DFT results

When TiSrO [P4/nmm, no. 129] is calculated with r2SCAN meta-GGA, the energy of formation is -1.9 eV per atom.
We ran r2SCAN meta-GGA on Mo2HfO5 [C2/m, no. 12] and found that its density is 7.37 g/cm³, its energy above competing phases is 159 meV/atom, its cohesive energy is 6.43 eV/atom and its states at Fermi level is 0.21 per eV per atom.
We ran r2SCAN meta-GGA on Ba5Zr2P3 [P3m1] and found that its volume is 41 Å³ per atom.
We ran r2SCAN meta-GGA on a Tc2Fe2Mg2O9(0001) slab [P-3c1, no. 165] and found that its surface energy is 1.1 J/m².
When GaCuO [C2/m, no. 12] is calculated with r2SCAN meta-GGA, the energy of formation is -1.1 eV per atom.
We ran PET-MAD, harmonic, on a structure that the potential relaxed and DFT didn't on ScMg3N3 [P6_3/mmc, no. 194] and found that its lowest optical phonon at Γ (negative if imaginary) by a learned potential is 91 cm⁻¹, its highest phonon at Γ without the LO shift by a learned potential is 724 cm⁻¹, its lowest phonon among the waves that double the cell (negative if imaginary) by a learned potential is 54 cm⁻¹, its most imaginary phonon (negative, or 0 if there is none) by a learned potential is 0 cm⁻¹, its top of the phonon spectrum by a learned potential is 754 cm⁻¹ and its mean phonon frequency by a learned potential is 379 cm⁻¹.
When a TbAg8K5F32(110) slab [P422, no. 89] is calculated with r2SCAN meta-GGA (remark: 4f levels left out), the ionization potential is 8.1 eV.
We ran r2SCAN meta-GGA on Ba2SmMgN3 [P212121] and found that its energy of formation is -0.9 eV per atom.
When Sc2Zr [Cmcm] is calculated with r2SCAN meta-GGA, the density is 4.15 g/cm³, the cohesive energy is 4.57 eV/atom and the states at Fermi level is 1.242 per eV per atom.
We ran PBEsol+DMFT at 600 K with a fixed double counting on V5Li7S12 [P-1, no. 2] (double counting: fixed, bands: pbesol, kelvin: 600) and found that its magnetic ions' share of the states at the poorer edge of the gap by DMFT, taken as 0 if there is no gap or a wide band sets it is 0.00 %.
When the (02-21) surface of chlormanganokalite (potassium hexachloromanganate(II)) is calculated with r2SCAN+U+rVV10, the surface energy is 0.3 J/m².
When Hg2CaO3 [Pmmn, no. 59] is calculated with the learned potential PET-MAD, at its own relaxed structure and not DFT's, the volume in a learned potential, at its own relaxed structure is 15.76 Å³ per atom, the formation energy in a learned potential, at its own relaxed structures is -1.342 eV per atom and the energy above rivals in a learned potential, at its own relaxed structures is 73 meV per atom.
We ran r2SCAN meta-GGA on Be17Cr2 [R-3m, no. 166] and found that its energy of formation is -0.1 eV per atom.
When TiHf3N5 [P2_1/m, no. 11] is calculated with r2SCAN meta-GGA, the calculated band gap is 0.0 eV.
We ran r2SCAN+rVV10 on IrBi2Se5 [C2/m, no. 12] and found that its energy of formation is -0.3 eV per atom.
When holmium orthovanadate [I4_1/amd, no. 141] is calculated with r2SCAN meta-GGA, the bulk modulus is 148 GPa. In experiments on it, the bulk modulus is 143 GPa (powder, high-pressure X-ray diffraction in argon).